{"formula": "Ti3NiSi8", "sg": "Cmmm", "xc": "revPBE", "heat of formation [eV atom⁻¹]": -0.24}
{"formula": "WMoS2Se2", "sg": "P-3m1", "case": "+1% uniaxial strain along [1-100], other dimensions held", "xc": "DFT-PBEsol", "remark": "doubtful", "average electron effective mass [m_e]": 0.71}
{"formula": "orthorhombic Al₂Se₂ClBr", "sg": "Pmm2", "case": "+1.2% isotropic strain within the (001) plane", "xc": "DFT (LDA)", "theoretical bandgap [eV]": 1.24}
{"formula": "Rb2PbGeO4", "sg": "C2", "xc": "DFT-PBEsol", "heat of formation [eV atom⁻¹]": -1.51}
{"formula": "CdSnO3", "sg": "C2/m", "xc": "PBE0@PBE", "theoretical bandgap [eV]": 2.53, "measured": "CdSnO3 (Pnma): band gap = 3.0 eV (powder)"}
{"formula": "BaMoP2O8", "sg": "C2/m", "case": "+2% biaxial strain in the (001) plane, other dimensions held", "xc": "PET-OMat-S (machine-learned potential)", "total energy per atom referenced to zero strain [meV/atom]": 6.036, "⟨σ∥⟩ (tension positive) [GPa]": 3.144}
{"formula": "tetragonal LaFeO₂S", "sg": "P4/mmm", "xc": "RPBE", "net spin moment [μB per atom]": 0.66}
{"formula": "R-phase BiFeO₃", "case": "(101̄0) plane strained biaxially by -3%, remaining dimensions unchanged", "xc": "DFT-PBE", "remark": "not the ground state", "net spin moment [μB per atom]": 0.66, "measured": "BiFeO3 (perovskite): saturation moment per atom = 0.01 μB (in a saturating field, 5 K, weak ferromagnetism of canted antiferromagnet, epitaxial film, SQUID magnetometry)"}
{"formula": "cubic SiGe₇", "sg": "P4̄3m", "xc": "MACE-MPA-0 (machine-learned potential)", "cell volume per atom [Å³ per atom]": 22.9}
{"formula": "tetragonal Co₂PtPdSi₂", "sg": "P4̄m2", "case": "+3% [001] uniaxial strain", "xc": "DFT-PBE", "theoretical bandgap [eV]": 0.00}
{"formula": "CaF2-type PtGa₂", "xc": "DFT-PBE", "cell volume per atom [Å³ per atom]": 18.3, "measured": "volume = 17.21 Å³/atom (diffraction)"}
{"formula": "TiCoNi2Al4", "sg": "Pm", "xc": "WC", "near-Fermi-level density of states (DOS, window half-width ≈ 0.2 eV) [states/eV per atom]": 0.591}
{"formula": "monoclinic Ti₂TaNbW₄", "sg": "P2/m", "xc": "PET-OMat-S (machine-learned potential)", "cell volume per atom [Å³ per atom]": 16.7}
{"formula": "monoclinic RuCo₃PtSi₁₀", "sg": "Cm", "case": "at p = 12 GPa", "xc": "DFT-PBEsol", "near-Fermi-level density of states (DOS, window half-width ≈ 0.4 eV) [states/eV per atom]": 0.234}
{"formula": "monoclinic Ge₃Si₃N₈", "sg": "Pm", "case": "-2% isotropic strain within the (001) plane", "xc": "PET-MAD-S 1.6+D3(BJ) (machine-learned potential)", "cell volume per atom [Å³ per atom]": 11.0}
{"formula": "rhombohedral RuCo", "sg": "R3̄m", "xc": "RPBE", "remark": "not the ground state", "net spin moment [μB per atom]": 0.65}
{"formula": "monoclinic WTiS₂Se₂", "sg": "Cm", "xc": "GFN1-xTB (tight binding)", "frequency of the lowest Γ-point optical mode (negative values denote imaginary frequencies) [cm-1]": 106.3}
{"formula": "ZB GaAs", "xc": "DFT-PBE", "cell volume per atom [Å³ per atom]": 23.7, "measured": "volume = 22.59 Å³/atom (diffraction)"}
{"formula": "orthorhombic MnFe₂Pt₂Ni₇", "sg": "Pmmm", "xc": "MACE-MPA-0 (machine-learned potential)", "remark": "without LO-TO splitting", "ω_max(Γ) [cm-1]": 263}
{"formula": "fluorite-type AuAl₂", "case": "+1% [111] uniaxial strain", "xc": "PET-OMAD-S (machine-learned potential)", "total energy per atom referenced to zero strain [meV/atom]": 0.646, "uniaxial stress (tension positive) [GPa]": 1.174}
{"formula": "Ag12Sn3Sb", "sg": "Pmm2", "xc": "DFT-PBEsol", "unit-cell edge length a [Å]": 4.753, "lattice parameter b [Å]": 5.968, "c [Å]": 10.30, "calculated density [g/cm^3]": 10.07, "mean nearest-neighbour distance [Å]": 2.918, "distance from antimony to the closest atom in its first coordination shell [Å]": 2.949}
{"formula": "trigonal Mo₂Se₃Te", "sg": "P3m1", "case": "-0.75% [0001] uniaxial strain", "xc": "PBE+D3(BJ)", "remark": "doubtful", "average electronic part of the relative permittivity": 15.86, "static refractive index n(0) averaged over directions": 3.982}
{"formula": "orthorhombic Ag₆AlBi", "sg": "Pmm2", "xc": "PET-MAD-S 1.6 (machine-learned potential)", "frequency of the lowest Γ-point optical mode (negative values denote imaginary frequencies) [cm-1]": 43.52}
{"formula": "Ga₆Te₃Se₂S", "case": "2D sheet, ε = +6% along the shortest lattice translation, zero transverse strain", "xc": "DFT-PBE", "remark": "doubtful", "electron affinity (EA) [eV]": 4.79}